Calculated properties

Crystal, Symmetry, Case, Theory, Calculated band gap [eV], expt.
NiCoFe, -, "(010)-oriented slab, ca. 9 Å thick, in the ordered crystal's own setting, outermost Fe sites occupied by Mn", PBEsol, 0.0, -
Si2GeN4, P21/m, "(010) surface, 7.5 Å film", PBE+D3, 0.9, -
ordered Mg0.5Zn0.5O, Cm, -, LDA, 2.0, "Mg0.5Zn0.5O (alloy): band gap 4.5 eV (film, metastable solid solution)"
zinc-blende InAs(110) surface, F-43m, 17.2 Å thick film, HSE06, 1.1, bulk InAs (F-43m): band gap 0.36 eV
WHfC2, P-6m2, -, r2SCAN, 0.0, -
Hf2La2O7 pyrochlore, -, -, HSE06, 6.0, "Hf2La2O7 (Fd-3m): band gap 5.6 eV (film, photoconductivity)"
Sc3GaAlN5, Cm, -, PBEsol, 0.7, -
MoGeSi(110) surface, I4mm, 11.6 Å thick film, PBE, 0.0, -